crystal, space group, case, experiment, theory, atomic volume [Å³/atom]
hexagonal MoSSe, P-6m2, under 1 GPa, -, PET-OMat-S+D3(BJ) (machine-learned potential), 18.2
tetragonal Mg3Sn2O5, I4/mmm, -, -, DFT-PBEsol, 13.9
tetragonal CoNi4Al5, P4/mmm, +0.5% uniaxial strain parallel to [100], -, PET-MAD-S 1.6 (machine-learned potential), 11.7
Sr4ZrTi3O12, Pmmm, at 2 GPa, -, DFT-PBEsol, 12.3
tetragonal LaNbSe4, I4_1/a, -, -, DFT-PBE, 28.9
orthorhombic BaZnOS (barium zinc oxysulfide), Cmcm, -, "volume = 19.47 Å³/atom (240 K, diffraction)", CHGNet 0.3.0 (machine-learned potential), 20.2
rhombohedral InBN2, R3m, -, -, SevenNet-l3i5 (machine-learned potential), 10.8
tetragonal La2FeAlO6, P4/mmm, under 3 GPa, -, PET-OMat-S (machine-learned potential), 11.1
monoclinic FeTi2S4, C2/m, (001)-plane biaxial strain: +2%, -, SevenNet-0 (machine-learned potential), 16.3
monoclinic Na2AgAl3O6, C2/m, "C2/m ordering, 56% unlike pairs", -, DFT-PBEsol, 9.9
rhombohedral ScAlO3 (scandium aluminate), R3c, (0001)-plane biaxial strain: +1.6%, "unstrained ScAlO3 (Pnma): volume = 9.30 Å³/atom (293 K, diffraction)", PET-MAD-S 1.6 (machine-learned potential), 10.0
rhombohedral Ti8C5, R-3m, (0001)-plane biaxial strain: +1.5%, -, GFN1-xTB (tight binding), 12.0
trigonal Si2GeSn, P3m1, (0001)-plane biaxial strain: -1%, -, DFT-PBE, 24.5
rock-salt GeSe, Fm-3m, at 2 GPa, GeSe (Pnma) at ambient pressure: volume = 22.57 Å³/atom (diffraction), DFT-PBE, 22.0
δ′-Ti2N, I41/amd, -1% biaxial strain in the (100) plane, unstrained Ti2N (I41/amd): volume = 12.58 Å³/atom (diffraction), PET-MAD-S 1.6 (machine-learned potential), 12.4
β-cristobalite silica, I-42d, -, SiO2 (P3221): volume = 12.54 Å³/atom (diffraction), WC, 13.9
Sn3MgO4, R3m, -, -, DFT (LDA), 16.4
Y2C3, I-43d, -1.5% uniaxial strain along [111], -, PET-OMat-S (machine-learned potential), 14.0
tetragonal La2Ni2In, P4/mbm, -, -, DFT-r2SCAN, 22.5
rhombohedral FeCo6, R-3m, -, -, PET-OMat-S (machine-learned potential), 11.0
B1 lead selenide, -, (111)-plane biaxial strain: +1%, "unstrained PbSe (Fm-3m): volume = 28.67 Å³/atom (298 K, diffraction)", DFT-PBEsol, 29.9
V, Im-3m, +1.5% biaxial strain in the (110) plane, unstrained V (Im-3m): volume = 13.85 Å³/atom (diffraction), DFT-PBE, 13.6
trigonal Pb2Cd4Se3Te3, P3m1, -, -, DFT (LDA), 32.9
monoclinic BiCrSnO5, C2/m, -, -, PBE+U, 15.6